Crystal & Symmetry & Case & Functional & Remark & Result & measured \\
\hline
NbTiO$_{4}$ & P4/mmm & uniaxial [001] strain of +1.6%, laterally clamped & PBEsol & - & magnetic moment 0.2 μB/atom & - \\
LaY$_{3}$O$_{6}$ & R3 & R3-ordered, unlike-pair fraction 50% & PBEsol & - & lattice constant a 5.861 Å; lattice constant c 15.03 Å; density 5.590 g/cm³; mean distance to the nearest neighbour 2.239 Å & - \\
Sn$_{4}$Se$_{5}$S$_{3}$ & Cm & uniaxial [001] strain of +4.5% & r2SCAN+D3(BJ) & doubtful & mean electronic relative permittivity 8.316; long-wavelength refractive index (mean over directions) 2.884 & - \\
MgHgS$_{2}$ & P$\bar{4}$m2 & - & MACE-MPA-0 (machine-learned potential) & - & bulk modulus 52 GPa & - \\
In$_{3}$GaP$_{4}$ & P3m1 & uniaxial [1$\bar{1}$00] strain of +1% & PBEsol & - & theoretical smallest direct gap 0.292 eV & In0.75Ga0.25P (P63mc): band gap 1.6 eV (nanostructure, 10 K, photoluminescence assigned to band-to-band emission) \\
P & - & 2D sheet, strained -0.8% along both in-plane axes & vdW-DF-C09 & - & electron affinity 4.3 eV & - \\
Mg$_{2}$CdZnO$_{4}$ & P3m1 & - & PBE+U & without LO-TO splitting & highest zone-center phonon 603 cm-1 & - \\
15R-ZnS & - & uniaxial [1$\bar{1}$00] strain of -1% & PBE+D3(BJ) & - & energy relative to the unstrained cell 0.522 meV/atom; uniaxial stress, positive in tension -0.909 GPa & - \\
SnSi4C5 & R3m & - & PBE & - & electron effective mass 0.39 m_e & - \\
w-BN & P6$_{3}$mc & - & PBEsol & without LO-TO splitting & highest zone-center phonon 1119 cm-1 & BN (hexagonal, AA' stacking, P63/mmc): highest zone-centre phonon 1367 cm⁻¹ (infrared spectroscopy) \\
TaNb$_{3}$N$_{4}$ & Pmm2 & uniaxial [010] strain of +1.5% & PBE & - & energy relative to the unstrained cell 4.685 meV/atom; uniaxial stress, positive in tension 9.255 GPa & - \\
ZnTe & F$\bar{4}$3m & uniaxial [110] strain of +3% & GW (G₀W₀@PBE) & - & theoretical band gap 1.6 eV & unstrained ZnTe (cubic, F-43m): band gap 2.28 eV (300 K, direct) \\
Ba$_{2}$TiRuO$_{6}$ & P4/mmm & under 4 GPa & CHGNet 0.3.0 (machine-learned potential) & - & volume 13 Å³/atom & - \\
Ag$_{6}$TiCr$_{2}$F$_{18}$ & P$\bar{3}$m1 & - & PBE+U & - & magnetic moment 0.1 μB/atom & - \\
Sc3In2N5 & C2/m & - & LDA & doubtful: it includes the strain energy of another functional's geometry & formation energy -1.6 eV/atom & - \\
CuPt-ordered InGaP2 & R3m & -2.4% biaxial strain in the (10-10) plane & HSE06@PBE & - & theoretical band gap 1.2 eV & unstrained Ga0.5In0.5P (CuPt-ordered, R3m): band gap 1.85 eV (298 K, ordered alloy, smallest gap observed) \\